IrTiGe (space group P-62m, hexagonal) was studied in DFT-r2SCAN, where its formation enthalpy equals -0.77 eV atom⁻¹. C18H4Cl4N4S4 (space group P-1) was studied in r2SCAN+D4+SOC (remark: doubtful: it includes the strain energy of another functional's geometry), where its formation enthalpy equals 0.03 eV atom⁻¹. Ga2Al2N3P (space group R3m) was studied in DFT (LDA) (remark: doubtful: it includes the strain energy of another functional's geometry), where its formation enthalpy equals -1.00 eV atom⁻¹. CoCrGe (space group P-62m, hexagonal) was studied in MS-PBEl (remark: doubtful: it includes the strain energy of another functional's geometry), where its formation enthalpy equals -0.10 eV atom⁻¹. Bi8Te3 (space group R-3m) was studied in rev-vdW-DF2, where its formation enthalpy equals -0.11 eV atom⁻¹. Within DFT (LDA), GaZnAgS₃ (space group Cm, monoclinic) (remark: doubtful: it includes the strain energy of another functional's geometry) is found to have a formation enthalpy of -0.65 eV atom⁻¹. Within DFT (LDA), Cu3AsSe4 (space group P-43m) is found to have a formation enthalpy of -0.12 eV atom⁻¹. Experimentally, Cu3AsSe4 (I-42m) has a formation enthalpy of -150 kJ/mol, or -0.19 eV per atom (at 298 K, by electromotive force measurements). Within DFT-r2SCAN, LiCs₅SbAs (space group R3m, rhombohedral) is found to have a formation enthalpy of -0.53 eV atom⁻¹. Within DFT (LDA), carbon dioxide-III is found to have a formation enthalpy of -1.37 eV atom⁻¹. MoMgF₆ (space group R-3, rhombohedral) was studied in DFT-r2SCAN (remark: doubtful: it includes the strain energy of another functional's geometry), where its formation enthalpy equals -3.09 eV atom⁻¹. B2 IrHf was studied in PET-OMat-S (machine-learned potential), where its formation enthalpy equals -0.88 eV atom⁻¹. Experimentally, IrHf (phase not stated) has a formation enthalpy of -196.1 kJ/mol (crystal structure not reported). Within RPA@PBEsol, NiPtRhOs (space group Pmmm, orthorhombic) (remark: doubtful: it includes the strain energy of another functional's geometry) is found to have a formation enthalpy of 0.17 eV atom⁻¹.